Simulation summary

PET-OMat-S (machine-learned potential) gives GaBSb2 [P3m1] an average volume per atom of 23.8 Å³ per atom.
PET-MAD-S 1.6+D3(BJ) (machine-learned potential) predicts that BiSb3SeTe5 [No. 8] has an average volume per atom of 32.5 Å³ per atom.
MACE-MPA-0 (machine-learned potential) predicts that ScCoSi [Pnma] has an average volume per atom of 14.6 Å³ per atom.
MACE-MPA-0 (machine-learned potential) predicts that ordered Hf0.5Ti0.5S2 [No. 7] has an average volume per atom of 18.6 Å³ per atom.
PET-MAD-S 1.6+D3(BJ) (machine-learned potential) predicts that WSSe [No. 12] has an average volume per atom of 19.4 Å³ per atom.
MACE-MPA-0+D3(BJ) (machine-learned potential) gives Sb2SSeTe [R3m] an average volume per atom of 26.6 Å³ per atom.
PBE gives ordered Ge2Sn0.5Si0.5N4 [No. 6] an average volume per atom of 13.2 Å³ per atom.
PET-OMAD-S+D3(BJ) (machine-learned potential) predicts that Sb2S3 [No. 166] has an average volume per atom of 22.3 Å³ per atom. Experiment gives Sb2S3 (Pnma) a volume of 24.22 Å³/atom (128 K, diffraction).
PBEsol+D3 gives wurtzite MgS an average volume per atom of 22.6 Å³ per atom. As measured, MgS (Fm-3m) has a volume of 17.61 Å³/atom (diffraction).
PET-OMat-S (machine-learned potential) gives Mo3Al3Si2Ge [No. 5] an average volume per atom of 14.7 Å³ per atom.
PBEsol gives ordered PbSe0.75S0.25 [No. 221] an average volume per atom of 29.0 Å³ per atom.
SevenNet-l3i5 (machine-learned potential) gives Cs3BiSbBr9 [P3m1] an average volume per atom of 41.8 Å³ per atom.
PBE gives ordered Mg0.5Zn0.5S0.5Se0.5 [No. 8] an average volume per atom of 23.4 Å³ per atom.
PBE+D3(BJ) gives HfSnS4 [P2/m] an average volume per atom of 22.2 Å³ per atom.
PET-OMat-S (machine-learned potential) predicts that Cs3SbAsI9 [No. 156] has an average volume per atom of 47.9 Å³ per atom.
PET-MAD-S 1.6+D3(BJ) (machine-learned potential) predicts that ordered Mo0.5W0.5S2 [No. 12] has an average volume per atom of 17.9 Å³ per atom.
EAM (force field) gives Ti2TaCo6Al3 [No. 25] an average volume per atom of 13.9 Å³ per atom.
PBEsol gives AlFe2Si [No. 225] an average volume per atom of 10.8 Å³ per atom.
optB88-vdW gives SiSe2 [No. 72] an average volume per atom of 28.3 Å³ per atom. Measurements on it find a volume of 28.28 Å³/atom (diffraction).
PET-MAD-S 1.6 (machine-learned potential) predicts that AuAg9InBi [No. 38] has an average volume per atom of 18.8 Å³ per atom.
PET-OMat-S (machine-learned potential) gives NaSnP [P63mc] an average volume per atom of 26.2 Å³ per atom.
PET-OMAD-S (machine-learned potential) predicts that beta-CuBr [No. 186] has an average volume per atom of 21.8 Å³ per atom. When it is measured, the volume is 23.77 Å³/atom (diffraction).
MEAM (force field) gives Cu an average volume per atom of 11.8 Å³ per atom. Experimentally, it has a volume of 11.58 Å³/atom (diffraction).
SevenNet-0+D3(BJ) (machine-learned potential) predicts that BO2N [No. 25] has an average volume per atom of 10.5 Å³ per atom.
PET-OMat-S (machine-learned potential) predicts that RuSi2 [No. 225] has an average volume per atom of 15.3 Å³ per atom.
SevenNet-0 (machine-learned potential) gives CuAu-ordered GaSb0.5As0.5 [No. 115] an average volume per atom of 26.7 Å³ per atom.
LDA gives In2Al2GaAs5 [C2] an average volume per atom of 24.5 Å³ per atom.
PBEsol predicts that Fe2P-type BaCl2 has an average volume per atom of 28.1 Å³ per atom. In the lab, BaCl2 (Fm-3m) shows a volume of 32.95 Å³/atom (diffraction).
SevenNet-l3i5 (machine-learned potential) gives Ti3Al [No. 194] an average volume per atom of 16.7 Å³ per atom. Measurements on it find a volume of 16.72 Å³/atom (300 K, diffraction).
SevenNet-l3i5 (machine-learned potential) predicts that ScInGaAlO6 [No. 146] has an average volume per atom of 10.9 Å³ per atom.
MACE-MPA-0 (machine-learned potential) predicts that ordered Mg0.5Cd0.25Zn0.25O [No. 25] has an average volume per atom of 10.8 Å³ per atom.
PBE gives TaMoGe2Si2 [No. 38] an average volume per atom of 15.1 Å³ per atom.